[PBE+U] FFeLi2O2 (P-3m1, No. 164): lattice constant a = 2.961 Å, lattice constant c = 14.44 Å
[r²SCAN+rVV10] Sr2Bi2Te5 (P-3m1): density of states within about 0.2 eV of the Fermi level = 0.958 states/eV per atom
[LDA] BiSb3Te6 (R3m, No. 160): volume = 31.4 Å³/atom
[optB88-vdW] pseudobrookite-type magnesium dititanate, under biaxial strain of -2% in the (100) plane: calculated band gap = 2.77 eV; vs experimental value: unstrained MgTi2O5 (Cmcm): band gap 3.6 eV (298 K)
[PBEsol] GaMgO4Sc (R3m, No. 160), under biaxial strain of -0.8% in the (0001) plane: energy relative to the unstrained cell = 1.429 meV/atom, mean in-plane stress, positive in tension = -2.373 GPa
[SCAN] AlN2Sc (P4/mmm, No. 123), +1.5% [100]/[001] shear strain: hole mass (harmonic mean over directions) = 0.345 m_e, energy relative to the unstrained cell = 1.577 meV/atom, shear stress = 3.372 GPa
[PET-OMAD-S (machine-learned potential)] HfSi4V3 (Pm, No. 6): formation energy = -0.55 eV/atom
[LDA] KNbO6Sb2 (P4mm, No. 99): hole mass (harmonic mean over directions) = 5.641 m_e
[r²SCAN] C5MoW4 (Cm, No. 8), at p = 10 GPa: volume = 10.2 Å³/atom
[SevenNet-l3i5 (machine-learned potential)] CaSeO4 (calcium selenate) (F-43m, No. 216): formation energy = -1.18 eV/atom; vs experimental value: CaSeO4 (phase not stated): formation enthalpy -265.25 kcal/mol, or -1.9171 eV/atom (298 K)
[PBE] NaCl-type sodium bromide, uniaxial [001] strain of +3%, laterally clamped: calculated smallest direct gap = 3.985 eV; vs experimental value: unstrained NaBr (NaCl structure, Fm-3m): band gap 7.5 eV (approximate value)
[MACE-MPA-0 (machine-learned potential)] BaTl2 (P6_3/mmc, No. 194): formation energy = -0.38 eV/atom
[PBE] GeSi4C5 (P3m1) (remark: without LO-TO splitting): highest zone-center phonon frequency = 898 cm-1
[PBEsol] AsGa2Sb (P3m1, No. 156), at the lattice parameters of Al2AsSb: shear modulus (Hill average) = 33.06 GPa, Young's modulus (Hill average) = 82.35 GPa, elastic constant C11 = 100.5 GPa, elastic constant C12 = 35.73 GPa, elastic constant C13 = 22.60 GPa, elastic constant C33 = 123.0 GPa
[PBE+D3(BJ)] beta-GaS (P63/mmc), started as P63/mmc: volume = 21.6 Å³/atom; vs experimental value: volume 21.57 Å³/atom (diffraction)
[PET-OMat-S (machine-learned potential)] Co12Nb3W (P4/mmm, No. 123): elastic constant C44 = 155.6 GPa